DFT results

- Sb4SeTe5 in Cm, neutral Te vacancy (site 2 of 5), 30-atom cell, from the pure elements: rVV10 formation energy 1.50 eV
- lonsdaleite silicon: HSE calculated widest gap near the Fermi level 1.112 eV, calculated gap between filled and empty levels 1.112 eV; vs measured: band gap = 1.2 eV (4-layer polytype, optical transmission)